DFT results

Experiment gives Ni0.5Pt0.5 (alloy, Fm-3m) a saturation moment per atom of 0.22 μB (average moment per atom).
Task: estimate the r²SCAN result for L10 NiPt in P4/mmm.
Answer: net spin moment 0.65 μB per atom

Task: estimate the GGA-PBEsol result for a thin (001)-oriented layer of BaPtSi (~10 Å thick, indexed on the ordered crystal's axes, outermost Pt replaced by Ag).
Answer: average nearest-neighbour interatomic distance 2.629 angstrom, vertical distance between the top and bottom atoms 8.460 angstrom and nearest-neighbour separation between a substitutional atom and the host film 2.436 angstrom